DFT-HSE06 predicts that monoclinic Ag4AuSn in Pm, No. 6 has a cell volume per atom of 18.7 Å³/atom.
BEEF-vdW predicts that orthorhombic Ag2BaCdZn in F222, No. 22 has a cell volume per atom of 27.0 Å³/atom.
SevenNet-l3i5+D3(BJ) (machine-learned potential) predicts that monoclinic AsAuS2 in Pm, No. 6 (remark: doubtful: it relaxed to a cell whose proportions differ from the given one's by over 8%) has a cell volume per atom of 21.3 Å³/atom.
PBEsol+D3(BJ) predicts that monoclinic elemental fluorine in C2/m, No. 12 (at 1.5 GPa) has a cell volume per atom of 12.4 Å³/atom.
DFT-HSE06 predicts that cubic Mo3Ru in Pm-3n, No. 223 has a cell volume per atom of 15.0 Å³/atom.
optB88-vdW predicts that rhombohedral Br6CuHfLi in R3, No. 146 has a cell volume per atom of 27.1 Å³/atom.
DFT-PBEsol predicts that rhombohedral LaNiSi2 in R-3m, No. 166 has a cell volume per atom of 17.8 Å³/atom.
DFT-PBEsol predicts that hexagonal VZn3 in P6_3/mmc, No. 194 has a cell volume per atom of 13.4 Å³/atom. In experiments on VZn3 (Pm-3m), the volume is 14.24 Å³/atom (diffraction).